When Li₂VOF₄ (Cc) is calculated with HSE06, the calculated direct gap Eg^dir is 3.49 eV.
We ran HSE06 on manganic carbonate (P1) and found that its calculated direct gap Eg^dir is 2.41 eV.
We ran r²SCAN+U on sodium trifluoromanganate (R3c) and found that its calculated direct gap Eg^dir is 4.03 eV.
When AgScNpSe₄ (Imma) is calculated with HSE06, the calculated direct gap Eg^dir is 1.89 eV.
We ran HSE06 on MgCdS2 (P-4m2) and found that its calculated direct gap Eg^dir is 3.15 eV and its calculated SOC-corrected band gap is 3.13 eV.
When cadmium(II) chloride (P-3m1) is calculated with HSE06, the calculated direct gap Eg^dir is 5.13 eV and the calculated SOC-corrected band gap is 4.98 eV. Measurements on CdCl2 (R-3m) find a band gap of 6.4 eV (single crystal, near-normal-incidence reflectance).
We ran HSE06 on KAgSeCl₆ (P312) and found that its calculated direct gap Eg^dir is 3.19 eV, its calculated SOC-corrected band gap is 3.00 eV and its calculated direct band gap with SOC is 3.02 eV.
When Pb₂CuCl₆ (P2₁/c) is calculated with HSE06, the calculated direct gap Eg^dir is 2.70 eV and the calculated SOC-corrected band gap is 2.65 eV.
We ran HSE06 on Cs₃K₂NpF₉ (P-3m1) and found that its calculated direct gap Eg^dir is 4.19 eV.
When K2VO2(PO4) (P21/c) is calculated with HSE06, the calculated direct gap Eg^dir is 5.12 eV and the calculated SOC-corrected band gap is 5.10 eV.
When Cd₄MnSe₅ (I-4) is calculated with HSE06, the calculated direct gap Eg^dir is 1.82 eV.
When Rb₂B₄O₅(OH)₄·H₂O (P-1) is calculated with HSE06, the calculated direct gap Eg^dir is 7.00 eV and the calculated SOC-corrected band gap is 6.95 eV.